Calculated properties

Cd2HgZnTe4 (Pm) by r²SCAN => volume per atom 33.5 A^3/atom
LiVPd2 (P4/mmm) by PBEsol => volume per atom 13.4 A^3/atom
SrPtZn2 (R3m) by r²SCAN => volume per atom 22.5 A^3/atom
CuAu (P6/mmm) by r2SCAN+D3(BJ)-ATM => volume per atom 16.3 A^3/atom; vs experiment: CuAu (P4/mmm): volume = 14.39 Å³/atom (diffraction)
ZB gallium arsenide, uniaxial strain ∥ [111]: +2.4% by Tersoff (force field) => volume per atom 22.8 A^3/atom; vs experiment: unstrained GaAs (F-43m): volume = 22.59 Å³/atom (diffraction)
MgBe2N2 (P-3m1) by r²SCAN => volume per atom 7.6 A^3/atom; vs experiment: volume = 7.70 Å³/atom (diffraction)
ScGaAl2N4 (Cmmm), uniaxial strain ∥ [100]: -1.5% by PET-OMAD-S (machine-learned potential) => volume per atom 9.3 A^3/atom
La4Te3SeS3 (C2) by r2SCAN+SOC => volume per atom 33.2 A^3/atom